First-principles data

Formula	Space group	experimental value	Method	Remark	E_form [eV/atom]
HgPtAs2	R3m, No. 160	-	PET-MAD-S 1.6 (machine-learned potential)	-	0.10
Mo2N	I41/amd, No. 141	formation enthalpy = -81.89 kJ/mol (powder, 298 K, combustion calorimetry)	PBE+rVV10L	doubtful: it includes the strain energy of another functional's geometry	-0.35
rock-salt HfN	Fm-3m, No. 225	formation enthalpy = -374 kJ/mol, or -1.938 eV/atom (298 K)	r2SCAN	-	-1.99
GeBi2Se2Te2	Imm2, No. 44	-	PET-OMAD-S (machine-learned potential)	-	-0.14